DFT results

formula	symmetry	case	expt.	method	remark	result
Pb$_{3}$SnSe$_{3}$Te	Amm2, no. 38	-	-	mBJ	-	theoretical max. energy gap near E$_{F}$ 0.339 eV; theoretical E$_{gap}$ (HOMO-LUMO) 0.339 eV
LiLa$_{2}$FeO$_{6}$	R$\bar{3}$, no. 148	Cr$_\text{Fe}$, 1/4 substitution	-	HSE06	not the ground state	theoretical max. energy gap near E$_{F}$ 2.387 eV; theoretical E$_{gap}$ (HOMO-LUMO) 2.387 eV; net μ$_{spin}$ per cell 10 Bohr magnetons; largest on-site spin moment 2.715 Bohr magnetons
HfPt$_{3}$S$_{2}$Se$_{6}$	Cm, no. 8	neutral Se$_\text{S}$ (next to 1 Hf and 2 Pt), supercell size: 24 atoms	-	HSE06+D3(BJ)	-	theoretical max. energy gap near E$_{F}$ 0.606 eV; theoretical E$_{gap}$ (HOMO-LUMO) 0.606 eV
Ca2SiS4	Ama2	-	-	B1WC	-	theoretical max. energy gap near E$_{F}$ 4.218 eV; theoretical E$_{gap}$ (HOMO-LUMO) 4.218 eV
ZnHfN$_{2}$	I$\bar{4}$2d, no. 122	neutral Zn$_\text{Hf}$, supercell size: 32 atoms	-	HSE06	-	theoretical max. energy gap near E$_{F}$ 2.355 eV; theoretical E$_{gap}$ (HOMO-LUMO) 0.000 eV; net μ$_{spin}$ per cell 2 Bohr magnetons; largest on-site spin moment 0.351 Bohr magnetons
RhAlCl$_{6}$	-	sheet	-	HSE06	-	theoretical max. energy gap near E$_{F}$ 3.728 eV; theoretical E$_{gap}$ (HOMO-LUMO) 3.728 eV
Y$_{2}$GeO$_{5}$	C2/c, no. 15	Se$_\text{Ge}$, 1/4 substitution	-	HSE06	-	theoretical max. energy gap near E$_{F}$ 4.880 eV; theoretical E$_{gap}$ (HOMO-LUMO) 4.880 eV
CdIn$_{2}$Se$_{4}$	I$\bar{4}$2m, no. 121	neutral In$_\text{Cd}$, supercell size: 28 atoms	undoped CdIn2Se4 (P-42m): band gap 1.55 eV (photocurrent spectral response in a photoelectrochemical cell)	PBEsol	-	theoretical max. energy gap near E$_{F}$ 0.686 eV; theoretical E$_{gap}$ (HOMO-LUMO) 0.000 eV